Calculated properties

In3GaSb4 (Pmm2) by GGA-PBEsol (remark: without LO-TO splitting) → highest-frequency Γ mode without LO–TO splitting 200 1/cm
Zr2PtS6 (P-3m1), +3% uniaxial strain along [1-100] by rVV10 → calculated E_gap 0.49 eV
RbMgSb (P4/nmm, tetragonal) by r2SCAN meta-GGA → effective mass of electrons 0.29 mₑ
In4Bi (P-3m1, trigonal), +1.6% uniaxial deformation along [1-100] by r2SCAN meta-GGA (remark: without LO-TO splitting) → highest-frequency Γ mode without LO–TO splitting 112 1/cm
HfPt3S8 (P-3m1), +3% biaxial strain in the (0001) plane, other dimensions held by HSE06+D3(BJ) → softest optical mode frequency at q = 0 (negative if unstable) 23.54 1/cm
Ga3GeCN3 (Pm, monoclinic), at 1.5 GPa by r2SCAN meta-GGA → static εr 10.2
ordered PbSi0.5Ge1.5 (Cm, monoclinic), at 2 GPa by DFT-LDA → V/N 25.1 Å^3/atom
Li2CaMgBr4Cl2 (P1, triclinic) by GGA-PBEsol → calculated E_gap 4.59 eV
PbSi3Ge4 (R3m), -1.5% biaxial strain in the (0001) plane by r2SCAN meta-GGA → cell length a 3.978 Å, length of lattice vector c 40.47 Å, crystallographic density Dx 5.227 g/cm³, average distance from each atom to its closest neighbor 2.427 Å, smallest first-neighbour distance of silicon 2.372 Å, maximum distance from Si to its first-shell neighbors 2.427 Å
Ba3Au2Zn2As4 (P-3m1) by GGA-PBEsol → Hill shear modulus 30.87 GPa, Young's modulus E in the Hill approximation 78.73 GPa, elastic stiffness constant C11 112.5 GPa, elastic stiffness constant C12 42.79 GPa, elastic stiffness constant C13 33.55 GPa, elastic stiffness constant C33 86.70 GPa
Be3ZnS2Se2 (R3m, rhombohedral) by WC → calculated lowest direct bandgap 2.633 eV
Sc6YInO12 (R-3, rhombohedral) by HSEsol → effective mass of electrons 1.10 mₑ
rutile GeO2, shear strain of +3% between the [001] and [100] directions by DFT-LDA → energy relative to the unstrained structure 4.013 meV per atom, tangential stress 4.638 GPa
β-Ge3N4 (P63/m) by r2SCAN meta-GGA (remark: without LO-TO splitting) → highest-frequency Γ mode without LO–TO splitting 914 1/cm; vs observed: Ge3N4 (Fd-3m): highest zone-centre phonon 854 cm⁻¹ (polycrystal, Raman)
InAl5P6 (C222) by r2SCAN meta-GGA → V/N 21.2 Å^3/atom
Ta8Al (I4/mmm, tetragonal), +0.5% (001) biaxial strain by EAM (force field) (remark: without LO-TO splitting) → highest-frequency Γ mode without LO–TO splitting 243 1/cm
RbO3 (P21) by r2SCAN meta-GGA → cell length a 4.269 Å, cell length b 5.452 Å, length of lattice vector c 5.883 Å, crystallographic density Dx 3.284 g/cm³, average distance from each atom to its closest neighbor 1.735 Å, lattice angle β of the conventional cell 99.71 deg; vs observed: a = 4.363, b = 5.953, c = 5.487 Å (diffraction, on the paper's own axes)
TiTaCN (R-3m) by HISS+SOC → calculated E_gap 0.00 eV
La5Ag (P4/mmm, tetragonal), +3% (110) biaxial strain by optB88-vdW → density of states N(E) averaged over approximately EF ± 0.2 eV 1.565 states/eV per atom, energy relative to the unstrained structure 7.696 meV per atom, average in-plane normal stress (+ tensile, − compressive) 1.162 GPa
SrHg2Mg2 (I4/mmm, tetragonal) by r2SCAN meta-GGA → V/N 26.3 Å^3/atom
AcKSe2 (R-3m), -3% biaxial strain in the (0001) plane, other dimensions held by RS-DDH → calculated E_gap 3.63 eV
SC16 GaAs (Pa-3), +0.75% biaxial strain in the (111) plane by GFN1-xTB (tight binding) → energy relative to the unstrained structure 0.800 meV per atom, average in-plane normal stress (+ tensile, − compressive) 0.758 GPa
NaGaAs (C2/m, monoclinic), shear strain of +2.25% between the [001] and [010] directions by rSCAN → energy relative to the unstrained structure 0.508 meV per atom, tangential stress 0.310 GPa
YGaO2S (P4mm) by GGA-PBEsol → elastic stiffness constant C13 57.87 GPa, elastic stiffness constant C33 179.7 GPa, elastic stiffness constant C44 40.43 GPa, νH 0.288, isotropic aggregate VP 6.232 km/s, aggregate shear-wave velocity VS 3.402 km/s
HgInAt4 (I-4, tetragonal) by r2SCAN meta-GGA → V/N 47.8 Å^3/atom
2H-ScCuO2, -3% uniaxial deformation along [1-100] by r2SCAN+D3(BJ)-ATM → energy relative to the unstrained structure 6.834 meV per atom, uniaxial tensile stress (negative in compression) -5.765 GPa
BiSb3S4Te2 (Pm, monoclinic) by optB86b-vdW (remark: doubtful: the cell and its end members may not have kept one structure) → mixing energy relative to Bi2S2Te and Sb2S2Te in the R-3m structure -2.507 meV per atom
Cs2H2FBr3 (Fmm2, orthorhombic) by PET-MAD-S 1.6+D3(BJ) (machine-learned potential) → formation energy from the elements -1.61 eV atom⁻¹
ordered Sr2.5Ca0.5Ag2Hg (C2/m, monoclinic) by r2SCAN meta-GGA → mean Hg-site bond distance (CN = 8) 3.370 Å
SrZnPd2Ga (I-4m2, tetragonal) by PET-OMAD-S (machine-learned potential) → formation energy from the elements -0.59 eV atom⁻¹
Sr2ZrPdO6 (Fm-3m, cubic) by GGA-PBEsol (remark: doubtful) → effective mass of electrons 0.38 mₑ
Sc3SnO (Pm-3m, cubic) by HSE12s → V/N 17.4 Å^3/atom